First-principles data

Calculations on CsRbCd2SbP [P-3m1, No. 164] with PET-OMat-S (machine-learned potential) yield an elastic constant C44 of 9.23 GPa, a Poisson's ratio (Hill average) of 0.234, a longitudinal speed of sound in a polycrystal of 3.021 km/s, a transverse speed of sound in a polycrystal of 1.780 km/s and an elastic Debye temperature of 176.3 K.
Calculations on V2Ta3Si4 [P21/c, No. 14] with PBEsol yield a formation energy of -0.60 eV/atom.
With r2SCAN+D3(BJ), we obtain for C3H7NO2 [P-1] (remark: doubtful: two programs disagree under rVV10) a mean electron effective mass of 2.15 m_e.
Calculations on Ga4AlN2As3 [R3m] (at 15 GPa) with r2SCAN yield a calculated band gap of 0.00 eV.
Calculations on HfS2Br2 [C2/m, No. 12] (biaxial ε∥ = +3%, (001) plane) with rev-vdW-DF2 yield a mean in-plane stress, positive in tension of 2.425 GPa.
Calculations on Nb3VCr2Co2 [Cmmm, No. 65] with PBEsol yield a density of states within about 0.4 eV of the Fermi level of 0.963 states/eV per atom, a shear modulus (Hill average) of 55.00 GPa, a Young's modulus (Hill average) of 152.6 GPa, a highest zone-centre vibration of the computed cell of 304.6 cm⁻¹, an energy relative to the I4mm order of -31.30 meV/atom and a Poisson's ratio (Hill average) of 0.387.
With MACE-MPA-0 (machine-learned potential), we obtain for RhCo3Ag3Pt [P-4m2, No. 115] (remark: without LO-TO splitting) a highest zone-center phonon frequency of 199 cm-1.
With PET-MAD-S 1.6 (machine-learned potential), we obtain for Na3RbK2Bi2 [P3m1, No. 156] an elastic constant C11 of 7.96 GPa, an elastic constant C12 of 29.48 GPa, an elastic constant C13 of 2.98 GPa, an elastic constant C33 of 30.54 GPa and an elastic constant C44 of 1.45 GPa.
Calculations on WCo5 [Cmmm, No. 65] (biaxial ε∥ = +1.2%, (001) plane) with PBEsol yield a density of states within about 0.2 eV of the Fermi level of 1.255 states/eV per atom, a spin polarisation near the Fermi level of -28.66 %, a largest spin moment on one atom of 1.103 μB, an energy relative to the unstrained cell of 2.866 meV/atom and a mean in-plane stress, positive in tension of 3.493 GPa.
Calculations on CdMg4S2Se3 [Imm2] with r2SCAN0 yield a calculated band gap of 4.16 eV.
With HSE12, we obtain for CuAl2PS2 [I-4m2, No. 119] a calculated smallest direct gap of 2.666 eV.
With rVV10, we obtain for C4H7N3Te2 [P21/c, No. 14] a formation energy of 0.06 eV/atom.
With r2SCAN, we obtain for Ba3MoN3 [Cmcm, No. 63] a density of states within about 0.4 eV of the Fermi level of 0.375 states/eV per atom.
With PBEsol, we obtain for FeCoPtNi [Pmmm] (+1.5% uniaxial strain along [010], other dimensions held) a mean distance to the nearest neighbour of 2.562 Å, a shortest distance from Fe to its first shell of neighbours of 2.562 Å and a longest distance from Fe to its first shell of neighbours of 2.597 Å.
Calculations on RhPt8 [I4/mmm, No. 139] (+1.5% axial strain in the [001] direction) with MACE-MPA-0 (machine-learned potential) yield a volume of 15.6 Å³/atom.
Experimentally, C14H14N4O6 (P-1) at ambient pressure has a volume of 8.87 Å³/atom (100 K, diffraction). Calculations on C14H14N4O6 [P-1, No. 2] (under 1.5 GPa) with rVV10 yield a volume of 8.3 Å³/atom.
With r2SCAN, we obtain for Mn5SeTe4 [I-4m2, No. 119] (remark: not the ground state) a bulk modulus of 45 GPa.
Calculations on As2SO2 [P1, No. 1] (P1 configuration, 67% heteroatomic pairs) with G0W0+BSE yield a binding energy of the lowest direct exciton of 0.779 eV, an energy of the lowest bright exciton of 4.362 eV and a refractive index at 589 nm with excitons of 2.144.
With WC, we obtain for Pd2Ni [I4/mmm, No. 139] (FM state) a net magnetic moment of 0.49 μB/atom.
With PBEsol, we obtain for ScSnN2 [P4/mmm, No. 123] a calculated band gap of 0.00 eV.
With r2SCAN, we obtain for Ge2C3 [C2/m, No. 12] a volume of 10.9 Å³/atom.
With r2SCAN, we obtain for Nb2Co [P-3m1, No. 164] a volume of 15.7 Å³/atom.
With HSE06, we obtain for Cu4Si [I4/m, No. 87] (+0.5% axial strain in the [110] direction) a calculated band gap of 0.00 eV.
With LDA, we obtain for MoP [P63/mmc, No. 194] (biaxial ε∥ = -2%, (0001) plane) a lowest optical phonon at the zone centre (negative if imaginary) of 181.2 cm⁻¹.